Computed values

1. K2PdF4 (I4/mmm), -1% biaxial strain in the (001) plane: DFT-PBE (001) out-of-plane strain 0.790 %
2. monoclinic CoGe (C2/m, monoclinic), +1.6% biaxial strain parallel to (001): DFT (LDA) unit cell dimension a 11.62 Å, b 3.731 Å, c-axis lattice parameter 4.776 Å, density 8.564 g/cm3, avg. NN distance r_NN 2.358 Å, minimum first-shell distance around Co 2.347 Å; vs experiment: CoGe (C2/m): a = 11.65, b = 3.807, c = 4.945 Å (on the paper's own axes); unstrained CoGe (Ni3Sn4 type, C2/m): density = 8.24 g/cm³ (pycnometric)